{"compound": "Y4SeO2", "space_group": "#166", "method": "MACE-MPA-0 (machine-learned potential)", "volume [Å³ per atom]": 19.8}
{"compound": "Cu3AsSe4", "space_group": "#121", "method": "AM05", "volume [Å³ per atom]": 21.6}
{"compound": "Ti2Nb4Ni9", "space_group": "#8", "method": "MACE-MPA-0 (machine-learned potential)", "volume [Å³ per atom]": 13.5}
{"compound": "LiCuAl2Se2S2", "space_group": "#5", "method": "GGA-PBEsol", "volume [Å³ per atom]": 20.4}
{"compound": "TaCo", "space_group": "P4/mmm", "method": "HSE12s", "remark": "doubtful: a missing or small moment may come from starting with too little spin, or none", "volume [Å³ per atom]": 13.8}
{"compound": "BaPbSn2O6", "space_group": "#123", "method": "GGA-PBEsol", "volume [Å³ per atom]": 13.7}
{"compound": "SiClF3", "space_group": "#36", "system": "at 3 GPa", "method": "MACE-MPA-0+D3(BJ) (machine-learned potential)", "volume [Å³ per atom]": 15.8}
{"compound": "BaZnPb2", "space_group": "#139", "method": "GGA-PBEsol", "volume [Å³ per atom]": 28.6}
{"compound": "Fe2Si", "space_group": "#164", "system": "-1.6% uniaxial strain along [0001]", "method": "SevenNet-l3i5 (machine-learned potential)", "volume [Å³ per atom]": 10.7}
{"compound": "MnIr2Al4", "space_group": "#166", "method": "SOGGA", "volume [Å³ per atom]": 14.6}
{"compound": "inverse perovskite Sr3GeO", "space_group": "#62", "method": "r²SCAN", "volume [Å³ per atom]": 25.9, "measured": "volume 25.73 Å³/atom (diffraction)"}
{"compound": "Bi4SeS", "space_group": "#164", "method": "r²SCAN+rVV10", "volume [Å³ per atom]": 30.0}
{"compound": "A-La2O3", "method": "r²SCAN", "volume [Å³ per atom]": 16.4, "measured": "La2O3 (Ia-3): volume 18.62 Å³/atom (diffraction)"}
{"compound": "CdTiO3", "space_group": "#62", "method": "r²SCAN", "volume [Å³ per atom]": 11.1, "measured": "CdTiO3 (Pna21): volume 11.03 Å³/atom (diffraction)"}
{"compound": "In6PSb5", "space_group": "#47", "method": "GGA-PBEsol", "volume [Å³ per atom]": 25.0}
{"compound": "Sn8Ge7Si", "space_group": "P3m1", "system": "+1% biaxial strain in the (11-20) plane", "method": "GGA-PBEsol", "volume [Å³ per atom]": 28.7}
{"compound": "Ba4NiAgO8", "space_group": "#65", "method": "GGA-PBEsol", "volume [Å³ per atom]": 14.9}
{"compound": "LuCoF5", "space_group": "#15", "method": "r²SCAN", "volume [Å³ per atom]": 14.2}
{"compound": "Y2Ag2ZrTiS8", "space_group": "#12", "method": "HSE", "volume [Å³ per atom]": 22.9}
{"compound": "BaRhIrSi2", "space_group": "#119", "method": "PET-OMat-S (machine-learned potential)", "volume [Å³ per atom]": 21.0}
{"compound": "stibnite (Sb2S3)", "system": "+0.75% biaxial strain in the (100) plane", "method": "rev-vdW-DF2", "volume [Å³ per atom]": 24.4, "measured": "unstrained Sb2S3 (Pnma): volume 24.16 Å³/atom (diffraction)"}
{"compound": "C3Si", "space_group": "#51", "method": "r²SCAN", "volume [Å³ per atom]": 8.0}
{"compound": "FeIrPtGa", "space_group": "F-43m", "method": "HSE", "volume [Å³ per atom]": 14.1}
{"compound": "Sr2Ca2Sb2Se", "space_group": "I4/mmm", "method": "GGA-PBEsol", "volume [Å³ per atom]": 33.6}